Computed values

Calculations on the (010) surface plane of SnSrO2 (P2_1/m) (6.6 Å thin film) with DFT (PBEsol) yield a calculated band gap of 2.11 eV.
Calculations on ZnLiPTe4 (I-4) with HSEsol yield a calculated band gap of 1.02 eV.
Calculations on the (001) surface of PtPdTe4 (P21/c) (9.9 Å film) with DFT (PBEsol) yield a calculated band gap of 0.00 eV.
With HSE06+D3(BJ), we obtain for the (010) surface plane of Al2In3As4Sb (Cm) (4.3 Å thin film) a calculated band gap of 2.25 eV.
Calculations on MoTaS4 (Pmmn) with LDA (VWN) yield a calculated band gap of 0.00 eV.
Calculations on Ba6N2AsP (Fm-3m) with HSEsol yield a calculated band gap of 0.67 eV.
Calculations on a (10-11)-oriented slab of NbNaO3 (thickness ~9 Å, S replacing the outermost O atoms) with HSE06@PBE yield a calculated band gap of 4.27 eV.
With HSE06@PBE, we obtain for ilmenite-type KSbO3 a calculated band gap of 4.24 eV.
With DFT-LDA, we obtain for the (10-10) surface plane of NiPd5 (P-3m1) (9.6 Å thin film) a calculated band gap of 0.00 eV.
With HSE06 hybrid DFT, we obtain for the (010) surface plane of SnGe (Imm2) (hydrogen-terminated film, 21.5 Å thick) (remark: doubtful: the step to a band edge, which was taken from another method's bands, may not hold here) a calculated band gap of 0.00 eV.
With PBE0@PBE, we obtain for WSSe (Pm) a calculated band gap of 1.90 eV. In experiments on WSSe (P3m1), the optical gap is 1.89 eV (film, 1 layer, 4 K, reflectance contrast and photoluminescence).
With DFT (PBEsol), we obtain for the (110) surface plane of AlRu2Ti (P4/mmm) (6.4 Å thin film) a calculated band gap of 0.00 eV.
With DFT (PBEsol), we obtain for the (0001) surface plane of TiGe (P6_3/mmc) (12.7 Å thin film) a calculated band gap of 0.00 eV.
With HSE06@PBE, we obtain for Sb2Se3 (Pnma) a calculated band gap of 1.23 eV. Experimentally, it has a band gap of 1.2 eV (300 K).
Calculations on a sheet of Zr3Se2S4 with DFT-LDA yield a calculated band gap of 0.88 eV.
With HSE06 hybrid DFT, we obtain for Si2SnGe (P-4m2) a calculated band gap of 0.65 eV.